Simulation summary

When calcium arsenide (space group P4̄m2, no. 115) is calculated with DD-r2SCANH with spin-orbit coupling, the bandgap difference (lowest direct − fundamental, DD-r2SCANH) is 0.00 eV.
When Ni₄LaP₃ (space group P4/mmm, no. 123) is calculated with DFT (r2SCAN), the formation energy per atom is -0.83 eV atom⁻¹.
We ran r2SCAN+rVV10 on VTcI6 (space group P42/m) and found that its formation energy per atom is -0.47 eV atom⁻¹.
We ran DFT (PBE) on chromium carbodiimide (space group C2/m, no. 12) and found that its largest atomic magnetic moment is 2.40 μ_B, its Js is 0.00 T and its energy by which FM order is favored over the best competing order is -21.2 meV per magnetic atom.
We ran DFT (r2SCAN) on Ag₂CsF₆ (space group Aea2, no. 41) and found that its mass density is 5.03 g cm⁻³, its signed distance to the hull of all other phases (positive above) is 76 meV per atom and its E_coh per atom is 2.95 eV atom⁻¹.
When CdBi₂O₂Se₂ (space group P4₂/nmc, no. 137) is calculated with r2SCAN+rVV10, the mean atomic volume is 20.6 A^3/atom.
We ran DFT (r2SCAN) on FeCoS₄ (space group P2₁/c, no. 14) and found that its formation energy per atom is -0.47 eV atom⁻¹.
We ran hybrid DFT (HSE06) on kyawthuite (BiSbO4) (space group C2/c) and found that its calculated minimum vertical gap between the valence and conduction bands is 4.57 eV.
When MoLa₂O₆ (space group P2₁/c, no. 14) is calculated with DFT (r2SCAN), the net magnetization is 0.00 μB/atom.
We ran DFT (r2SCAN) on sodium trichloride (space group R3̄m, no. 166) and found that its formation energy per atom is -1.04 eV atom⁻¹.
Measurements on LaFeO3 (Pnma) find a formation enthalpy of -2.848 eV/atom (298 K). We ran PBE+U on rhombohedral LaFeO3 (space group R-3c) and found that its formation energy per atom is -2.75 eV atom⁻¹.
We ran r2SCAN+U on CoMnVO4 (space group Imma) and found that its largest atomic magnetic moment is 4.12 μ_B, its Js is 0.00 T and its energy by which FM order is favored over the best competing order is -7 meV per magnetic atom.
We ran DFT (r2SCAN) on Mn₂Bi₂Tl₃Br₁₃ (space group P1, no. 1) and found that its calculated minimum vertical gap between the valence and conduction bands is 2.47 eV.
As measured, SrCO3 (Pnma) has a volume of 12.95 Å³/atom (diffraction). We ran DFT (r2SCAN) on strontium carbonate (space group P2₁3, no. 198) and found that its mean atomic volume is 14.4 A^3/atom.
When PdNa₂Te₂ (space group Immm, no. 71) is calculated with r2SCAN+rVV10, the mass density is 5.06 g cm⁻³, the signed distance to the hull of all other phases (positive above) is 47 meV per atom, the E_coh per atom is 3.11 eV atom⁻¹ and the total density of states (TDOS) at EF is 0.06 per eV per atom.
We ran DFT (r2SCAN) on Ti₂CaO₅ (space group Cmcm, no. 63) and found that its mass density is 3.02 g cm⁻³, its signed distance to the hull of all other phases (positive above) is 102 meV per atom and its E_coh per atom is 6.51 eV atom⁻¹.